DFT results

rhombohedral ScGaAl2O6 in R3, no. 146 by MACE-MPA-0+D3(BJ) (machine-learned potential) => cell volume per atom 9.6 Å^3/atom
HfSnS2Se2, nanosheet by HSEsol (remark: doubtful) => EA 6.16 eV
rhombohedral Yb2RbTlS2Se2 in R3m, no. 160, -2.4% isotropic strain within the (0001) plane by DFT (PBEsol) => average in-plane normal stress (+ tensile, − compressive) -1.728 GPa
orthorhombic ordered MgSe0.8Te0.2 in Imm2, no. 44 by r²SCAN+D3(BJ) (remark: doubtful: it includes the strain energy of another functional's geometry) => E_form -1.37 eV per atom
rutile vanadium dioxide in P42/mnm, no. 136, -1.2% isotropic strain within the (001) plane by revTPSS => magnetization M 0.33 Bohr magnetons per atom
LaGaAs in I-4m2 by PET-OMat-S (machine-learned potential) => E_form -0.84 eV per atom
GaInO3 in R-3c by HSE06 hybrid DFT => computed energy gap 3.11 eV; vs experiment: GaInO3 (β-Ga2O3 type, C2/m): band gap = 3.3 eV (approximate)
monoclinic Hf3Zr2TiN6 in Cm, no. 8, uniaxially strained by -1% along [100] by MACE-MPA-0 (machine-learned potential) => cell volume per atom 11.5 Å^3/atom
germanium monosulfide (GeS), nanosheet, in-plane strain: +1%, biaxial by MACE-MPA-0 (machine-learned potential) => strain energy 1.180 meV/atom, average in-plane stress (tensile positive) 0.454 N/m
NaCu3F7 in C2/c, -3% biaxial strain in the (010) plane by DFT (PBE) (remark: doubtful) => lattice parameter a 11.94 Å, b-axis length 7.734 Å, c 6.826 Å, mass per unit volume 4.215 g/cc, average distance from each atom to its closest neighbor 1.944 Å, shortest F nearest-neighbour distance 1.900 Å; vs experiment: NaCu3F7 (C2/c): a = 12.124, b = 7.344, c = 6.924 Å (diffraction structure refinement, on the paper's own axes)
hexagonal VReSe4 in P-6m2, no. 187, under 4.5 GPa by rev-vdW-DF2 => (V − V0)/V0 -8.453 %
orthorhombic Ni3Zn3Sn2 in Pmm2, no. 25, uniaxially strained by -1% along [001] by MACE-MPA-0 (machine-learned potential) => strain energy 0.261 meV/atom, applied uniaxial stress (σ > 0 for tension) -0.575 GPa
tetragonal ordered Ba0.5Sr0.5HfO3 in P4/mmm, no. 123, uniaxially strained by -1% along [010] by DFT (PBE) => lattice parameter a 4.156 Å, c 8.352 Å, mass per unit volume 7.803 g/cc, average distance from each atom to its closest neighbor 2.243 Å, shortest Hf nearest-neighbour distance 2.058 Å, maximum first-shell bond length around hafnium 2.118 Å
rhombohedral ordered Ge0.5Si0.5C in R3m, no. 160 by DFT (PBEsol) => E_form 0.30 eV per atom
rhombohedral InB3N2As2 in R3m, no. 160 by PET-OMat-S (machine-learned potential) => cell volume per atom 12.6 Å^3/atom
monoclinic Ga6P3As2Sb in Cm, no. 8, -1% isotropic strain within the (010) plane by DFT (PBEsol) => lattice parameter a 13.07 Å, b-axis length 4.000 Å, c 11.13 Å, mass per unit volume 4.942 g/cc, average distance from each atom to its closest neighbor 2.379 Å, shortest P nearest-neighbour distance 2.328 Å
monoclinic VCuI2F in P2/m, no. 10, in the VCuBr2F lattice by DFT-LDA => computed energy gap 0.00 eV
ZrPtGe in F-43m by DFT-LDA => average electron effective mass 1.13 m0
trigonal ordered Mg0.125Cd0.25Zn0.625Te in P3m1, no. 156 by DFT (PBE) => average electron effective mass 0.08 m0
monoclinic La2VCrO6 in P21/c, no. 14 by PBE+U => cell volume per atom 12.4 Å^3/atom
HfSi3O8 in R3m by DFT-LDA => E_form -3.18 eV per atom
orthorhombic MnFe2Ni3 in Pmmm, no. 47, +1.5% isotropic strain within the (100) plane by MEAM (force field) => cell volume per atom 11.8 Å^3/atom
rock-salt lead selenide in Fm-3m, no. 225 by DFT (PBEsol) => compression modulus 54 GPa; vs experiment: bulk modulus = 54.1 GPa
cubic Fe5ZnO8 in F-43m, no. 216 by WC => magnetization M 1.00 Bohr magnetons per atom; vs experiment: Zn0.5Fe2.5O4 (alloy, spinel, Fd-3m): saturation moment per atom = 0.829 μB